When TcN (space group P63/mmc) (+1.2% biaxial strain in the (0001) plane) is calculated with GGA-PBE, the a-axis lattice constant is 2.840 Å, the unit cell dimension c is 5.596 Å, the calculated density is 9.507 g cm⁻³, the mean distance to the closest neighbouring atom is 2.156 Å, the minimum distance from Tc to its nearest neighbors is 2.156 Å and the distance from Tc to its farthest first-shell neighbor is 2.156 Å.
When a 2D slab of MoSSe (+0.5% biaxial strain in its plane) is calculated with r2SCAN meta-GGA, the strain-induced change in total energy is 0.588 meV per atom and the average in-plane stress σ2D (+ tensile, − compressive) is 0.767 N/m.
We ran PBE+D3(BJ) on W2NbTaSe8 (space group P-6m2) and found that its lowest ω_opt(Γ) (< 0 if imaginary) is 15.05 cm-1.
When PtIn2 (space group Fm-3m) is calculated with GGA-PBEsol, the V/N is 21.6 Å3/atom. Measurements on it find a volume of 21.37 Å³/atom (diffraction).
When MoWS3Se (space group Cm) (+0.75% biaxial strain in the (100) plane) is calculated with GFN1-xTB (tight binding) (remark: doubtful: it relaxed to a cell whose proportions differ from the given one's by over 8%), the reciprocal of the direction-averaged inverse hole effective mass is 0.797 m0, the strain-induced change in total energy is 1.251 meV per atom and the average of the two in-plane principal stresses (tension taken as positive) is 1.496 GPa.
When KLaTiO4 (space group P4/nmm) is calculated with HSE06 hybrid DFT, the calculated minimum direct band gap is 4.159 eV. When it is measured, the band gap is 4.09 eV (powder).
When Si5C3Ge2 (space group R3m) is calculated with GGA-PBEsol, the a-axis lattice constant is 3.501 Å, the unit cell dimension c is 43.26 Å, the calculated density is 3.489 g cm⁻³, the mean distance to the closest neighbouring atom is 2.051 Å, the minimum distance from Ge to its nearest neighbors is 1.993 Å and the distance from Ge to its farthest first-shell neighbor is 2.348 Å.
When Fe2NF (space group R3m) is calculated with GGA-PBEsol (remark: doubtful), the formation energy from the elements is -0.58 eV per atom.
When Ge7C (space group C2/m) (+1.5% biaxial strain in the (001) plane) is calculated with optB88-vdW, the density of electronic states g(E) within roughly 0.4 eV on either side of the Fermi level is 0.127 states/eV per atom.
We ran r2SCAN meta-GGA on FeAs2O6 (space group Pmna) and found that its maximum local spin moment is 3.670 μB.
We ran DFT-LDA on SbGa2N3 (space group P3m1) and found that its density of electronic states g(E) within roughly 0.4 eV on either side of the Fermi level is 0.186 states/eV per atom.
We ran vdW-DF2 on MnTe (space group Cmc21) (+0.75% uniaxial strain along [010]) and found that its reciprocal of the direction-averaged inverse hole effective mass is 1.392 m0 and its maximum local spin moment is 4.210 μB. In the lab, MnTe (hexagonal, P63/mmc) shows a hole mass of 0.3 m_e (single crystal, 6e+18 carriers per cm³, 100 K, p-type, from thermopower and resistivity). In the lab, unstrained MnTe (NiAs type, P63/mmc) shows an ordered moment of 5 μB (for Mn).